BaPdGeSi2 [I4mm, no. 107]
functional: rev-vdW-DF2
calculated energy gap: 0.00 eV

SrMo2O4 [I41/amd]
functional: r2SCAN
density ρ: 6.245 g/cm3
mean nearest-neighbor separation: 2.165 Å
a-axis lattice constant: 7.011 Å
cell parameter along the c axis: 7.433 Å
⟨d⟩ from the Sr site to its 4 NNs: 2.377 Å

SrCa2F6 [P-31m, no. 162], +1.6% biaxial strain in the (0001) plane, other dimensions held
functional: PET-OMat-S (machine-learned potential)
strain energy: 3.807 meV atom⁻¹
mean in-plane stress σ∥ (positive = tensile): 2.103 GPa

ordered Hg0.5Zn0.5S [Pna21, no. 33], +2% biaxial strain in the (001) plane
functional: DD-r2SCANH
calculated Eg^dir: 1.932 eV

lithium triniobate (LiNb3O8) [Cm, no. 8]
functional: HSE06
calculated energy gap: 3.83 eV
lab value: LiNb3O8 (P21/c): band gap = 3.89 eV (powder, optical absorption edge)

KNaTeBr2Cl4 [C2]
functional: WC
calculated energy gap: 2.76 eV

Ti6ReMoNi4 [I4/mmm, no. 139]
functional: HSE06
electronic density of states near the Fermi level (within about 0.4 eV): 0.693 states/eV per atom

ordered Sn0.4Ge0.2Si0.4 [R-3m, no. 166]
functional: PBEsol
atomic volume: 25.9 Å³/atom

Cd7S3Te4 [Imm2, no. 44]
functional: r2SCAN
remark: without LO-TO splitting
highest-frequency Γ mode without LO–TO splitting: 279 1/cm

GaAl2N3 [P63mc, no. 186], +1% biaxial strain in the (0001) plane
functional: HSE03
calculated energy gap: 4.28 eV
lab value: GaAl2N3 (alloy, P63mc): band gap = 4.87 eV (film, optical transmittance and reflectance)

scandium orthoniobate (ScNbO4) [Pnc2, no. 30]
functional: SevenNet-0 (machine-learned potential)
bulk modulus B0: 150 GPa

MnP-type NiSi [Pnma], +4.5% biaxial strain in the (001) plane
functional: HSE12s
remark: doubtful: it relaxed to a cell whose proportions differ from the given one's by over 8%
electronic density of states near the Fermi level (within about 0.2 eV): 0.219 states/eV per atom
strain energy: 44.22 meV atom⁻¹
mean in-plane stress σ∥ (positive = tensile): 11.76 GPa

CaAg2Te2 [P-3m1, no. 164]
functional: PET-OMAD-S+D3(BJ) (machine-learned potential)
lowest zone-centre optic mode frequency (negative when imaginary): 48.55 1/cm

CoNi3Cu2 [P2/m]
functional: PBEsol
electronic density of states near the Fermi level (within about 0.2 eV): 1.090 states/eV per atom
spin polarisation near the Fermi level: -64.07 %
polycrystalline shear modulus in the Voigt-Reuss-Hill approximation: 88.15 GPa
E_Hill: 231.8 GPa
largest on-site spin moment: 1.675 Bohr magnetons
VRH Poisson's ratio: 0.315

La2AgGa3 [P3m1, no. 156]
functional: PBEsol
electronic density of states near the Fermi level (within about 0.2 eV): 0.304 states/eV per atom
polycrystalline shear modulus in the Voigt-Reuss-Hill approximation: 36.66 GPa
E_Hill: 93.29 GPa
elastic constant C11: 125.9 GPa
elastic constant C12: 57.30 GPa
elastic constant C13: 49.34 GPa

Tl2ZrCl4I2 [C2/m]
functional: PBEsol
atomic volume: 31.5 Å³/atom

BaSrCa2O4 [P4/mmm, no. 123]
functional: r2SCAN+D3(BJ)-ATM
atomic volume: 16.7 Å³/atom

ordered RbCl0.25Br0.75 [Pm-3m, no. 221]
functional: r2SCAN
atomic volume: 40.3 Å³/atom

ScPt2Zn3 [P6/mmm, no. 191]
functional: PBEsol
density ρ: 11.01 g/cm3
mean nearest-neighbor separation: 2.620 Å
a-axis lattice constant: 5.072 Å
cell parameter along the c axis: 4.273 Å
⟨d⟩ from the Pt site to its 12 NNs: 2.759 Å

hexagonal zirconium(II) oxide, +5.4% shear strain between [0001] and [1-100]
functional: HSE06
calculated energy gap: 0.00 eV

LaY2Au2Zn [I4mm, no. 107]
functional: vdW-DF-C09
calculated energy gap: 0.00 eV

cubic perovskite barium tin oxide
functional: SevenNet-0 (machine-learned potential)
atomic volume: 14.7 Å³/atom
lab value: volume = 13.87 Å³/atom (diffraction)

BaFeO3 [Pm-3m, no. 221], -0.75% biaxial strain in the (001) plane
functional: PBEsol
atomic volume: 11.6 Å³/atom
lab value: unstrained BaFeO3 (R3m): volume = 13.08 Å³/atom (293 K, diffraction)

CaRhSn [P4/nmm, no. 129]
functional: PBEsol
remark: without LO-TO splitting
highest-frequency Γ mode without LO–TO splitting: 212 1/cm